DFT results

Compound; Space group; Method; Theoretical bandgap energy [eV]; measured
Zn₄Si₁₀O₂₃F₂; P2₁2₁2, orthorhombic; HSE; 5.81; -
Ti₂Ta; I4/mmm, tetragonal; DFT-LDA; 0.00; -
Ge₄Si₅O₁₈; C2, monoclinic; G0W0 with spin-orbit coupling; 8.32; -
ordered Hg₀.₂Cd₀.₈Te; R3m, rhombohedral; HSE06+D3; 1.13; Hg0.2Cd0.8Te (alloy, F-43m): band gap 1.05 eV (300 K, optical transmission)
Cu2O; Pn-3m; HSE; 2.06; band gap 2.17 eV (cubic, 298 K)
CsYHf2O6; P-31m; r²SCAN0; 6.94; -
NaBr₂Cl; Pnma, orthorhombic; HSE; 2.50; -
As₂O₅; C2/c, monoclinic; HSE; 3.94; -